DFT results

crystal; space group; system; functional; remark; result; measured
Cs2HgO2; I4/mmm; -; PBE; -; volume 30.0 Å³/atom; volume 27.46 Å³/atom (diffraction)
lutetium oxide chloride; No. 129; -; rev-vdW-DF2; -; calculated E_gap 4.97 eV; -
Au1 F6 Fe1; No. 2; -; r2SCAN+U; -; "ρ 5.53 g/cm³; E_compound − E_competing phases 80 meV per atom"; -
ThMnAl; P4/nmm; -; r2SCAN; -; volume 22.6 Å³/atom; -
KLaTi2O6; P4/mmm; -; PBE; -; "ρ 5.04 g/cm³; E_compound − E_competing phases 2 meV per atom; crystal binding energy relative to isolated atoms 6.48 eV atom⁻¹"; -
4H-SrMnO3; P63/mmc; -; r2SCAN+U+rVV10 fit to orders, mean field; -; mean-field T_N from exchange constants fitted to magnetic orderings 276 K; -
Dy2 Si1 Te1; No. 160; -; PBEsol; 4f moments left out; magnetic moment 0.00 μB/atom; -
Cr1 Cs1 Cu1 F6; No. 74; -; r2SCAN+U; -; "ρ 4.38 g/cm³; E_compound − E_competing phases -20 meV per atom"; -
diiron triselenide; No. 9; -; r2SCAN; -; "highest magnetic moment on any atom 3.43 μ_B; magnetization 0.00 T; energy of the lowest non-ferromagnetic order relative to the ferromagnetic state -489.9 meV per magnetic atom"; -
palladium(II) diphosphate; No. 12; -; r2SCAN; -; volume 15.0 Å³/atom; -
Cr3 F9 K2; No. 1; -; r2SCAN+U; -; "ρ 3.37 g/cm³; E_compound − E_competing phases 24 meV per atom"; -
As1 Rh1 Ta1; No. 62; -; r2SCAN; -; volume 15.3 Å³/atom; -
F7 Li1 V2; No. 15; -; r2SCAN+U; -; E_form -3.20 eV atom⁻¹; -
LiScRhBi; F-43m; -; HSE06; -; calculated direct gap E_g^dir 0.64 eV; -
Cs1 Pb1 Pd3 S2; No. 166; -; r2SCAN; -; E_form -0.58 eV atom⁻¹; -
brannerite-type magnesium metavanadate; -; -; r2SCAN; -; E_form -2.66 eV atom⁻¹; formation enthalpy -2200.5 kJ/mol (298 K)
Cs3 In1 Sn5; No. 107; -; r2SCAN; -; "ρ 4.15 g/cm³; crystal binding energy relative to isolated atoms 2.56 eV atom⁻¹"; -
YCrO4; I41/amd; -; PET-OMat, Reuss's bound at 300 K (on a structure that the potential relaxed and DFT didn't); -; bulk modulus in the Reuss approximation at 300 K computed with a machine-learned force field 114 GPa; bulk modulus 136 GPa (zircon, powder, 300 K, high-pressure XRD)
NaCl-type lutetium monobismuthide; -; -; r2SCAN; -; "ρ 10.69 g/cm³; E_compound − E_competing phases -310 meV per atom; crystal binding energy relative to isolated atoms 4.22 eV atom⁻¹; D(E_F) 0.11 per eV per atom"; -
Gd2 Pd1 Zn1; No. 225; -; PBE; -; "highest magnetic moment on any atom 7.02 μ_B; magnetization 0.00 T; spin polarization ratio at the Fermi energy (absolute value) 0.0 %; energy of the lowest non-ferromagnetic order relative to the ferromagnetic state -20 meV per magnetic atom"; -
CsBaCl3; I4/mcm; -; r2SCAN+rVV10; -; volume 39.0 Å³/atom; -
LuBi(BO3)2; P312; -; r2SCAN; -; calculated E_gap 4.07 eV; -
Al2 F12 Li3 Na3; No. 230; -; PBE0; -; E_form -3.35 eV atom⁻¹; -
Ir1 Sr1 Zn4; No. 63; ISPIN = 1; r2SCAN; -; "ρ 8.00 g/cm³; crystal binding energy relative to isolated atoms 2.74 eV atom⁻¹; D(E_F) 0.469 per eV per atom"; -
hafnium titanate; No. 13; -; r2SCAN; -; E_form -3.53 eV atom⁻¹; HfTiO4 (orthorhombic alpha-PbO2 type, disordered, Pbcn): formation enthalpy -2034 kJ/mol (powder, 298 K, oxide-melt solution calorimetry with tabulated oxide enthalpies)
H3 Pd2 Rb3; No. 139; -; r2SCAN; -; "ρ 4.28 g/cm³; E_compound − E_competing phases 31 meV per atom; crystal binding energy relative to isolated atoms 2.43 eV atom⁻¹"; -
BeMnCl4; Pc; -; r2SCAN+U; -; ρ 2.30 g/cm³; -
Sb3 Si1 Zr5; No. 193; -; r2SCAN; -; volume 21.0 Å³/atom; -
CsAu2Sb; I41/amd; -; r2SCAN; -; "ρ 6.89 g/cm³; crystal binding energy relative to isolated atoms 2.89 eV atom⁻¹"; -
Co1 O4 Ta1; No. 13; -; r2SCAN+U; -; "ρ 8.37 g/cm³; E_compound − E_competing phases 60 meV per atom"; -
Ac2 I2 Si1; No. 166; -; r2SCAN+D4; -; calculated direct gap E_g^dir 0.62 eV; -
AlBO3; C2/c; -; G0W0 with the Bethe-Salpeter equation (from r2SCAN); -; "G0W0-BSE energy of the first direct exciton 9.74 eV; calculated binding energy of the exciton associated with the optical gap 0.65 eV"; -